Calculated properties

Task: estimate the rVV10 result for monoclinic NO2 in P21/c (at 4 GPa).
Answer: volume 10.8 Å³ per atom
As measured, NO2 (P21/c) at ambient pressure has a volume of 13.54 Å³/atom (228 K, diffraction).

Task: estimate the r2SCAN meta-GGA result for Nb3W5 in P4/mmm.
Answer: volume 16.6 Å³ per atom

Q: What does r2SCAN meta-GGA give for Ta2PtPd in Cmmm?
A: The volume is 16.1 Å³ per atom.

Task: estimate the PET-OMat-S+D3(BJ) (machine-learned potential) result for I2 O1 Sr2 in Ibam (-1% biaxial strain in the (100) plane).
Answer: volume 31.1 Å³ per atom
When unstrained I2 O1 Sr2 (Ibam) is measured, the volume is 31.09 Å³/atom (173 K, diffraction).

Q: What does r2SCAN meta-GGA give for ScRhIr2 in P4/mmm?
A: The volume is 15.0 Å³ per atom.

Task: estimate the PET-OMat-S (machine-learned potential) result for Ta4GaSiN2 in P-6m2.
Answer: volume 13.7 Å³ per atom

Task: estimate the N12 result for Ni1 Sb1 Sn1 in F-43m.
Answer: volume 20.3 Å³ per atom

Q: What does mBEEF give for Ir1 O4 W1 in Cmmm?
A: The volume is 11.0 Å³ per atom.

Q: What does r2SCAN meta-GGA give for ordered HfTe0.75Se0.25 in C2?
A: The volume is 22.5 Å³ per atom.

Q: What does DFT (PBEsol) give for Ga3 Hf2 Ni1 in R-3m?
A: The volume is 15.5 Å³ per atom.

Task: estimate the HISS result for Ag4 Rh1 in I4/m.
Answer: volume 16.7 Å³ per atom

Q: What does r²SCAN+D4 give for ordered Cs0.5Rb0.5BrF in I4mm?
A: The volume is 28.6 Å³ per atom.